First-principles data

Within DFT (r2SCAN), SmPd2Al3 in P6/mmm is found to have a volume of 17.8 Å³ per atom. When it is measured, the volume is 17.76 Å³/atom (diffraction).
The (102) facet of tetragonal lanthanum copper oxysulfide (LaCuOS) in #129 was studied in DFT (r2SCAN), where its specific surface energy equals 0.65 J/m².
Within HSE06+D3, orthorhombic silicon disulfide (SiS2) in #43 is found to have an E_form of -0.73 eV atom⁻¹. In the lab, SiS2 (Ibam) shows a formation enthalpy of -250.6 kJ/mol (298 K).
Within DFT (r2SCAN), the (311) facet of pyrite-type magnesium fluoride is found to have a specific surface energy of 0.86 J/m².
monoclinic BaAg(SO4)2 in #12 was studied in HSE06, on the structure from r2SCAN, where its high-frequency dielectric constant equals 3.02.
PtGaGe in F-43m was studied in DFT (r2SCAN), where its total magnetic moment per atom equals 0.00 μ_B/atom.
orthorhombic Zr4N in #64 was studied in r2SCAN+rVV10, where its E_form equals -0.86 eV atom⁻¹.
Within DFT (r2SCAN), the (110) facet of orthorhombic magnesium niobate (MgNb2O6) in #60 is found to have a specific surface energy of 1.12 J/m².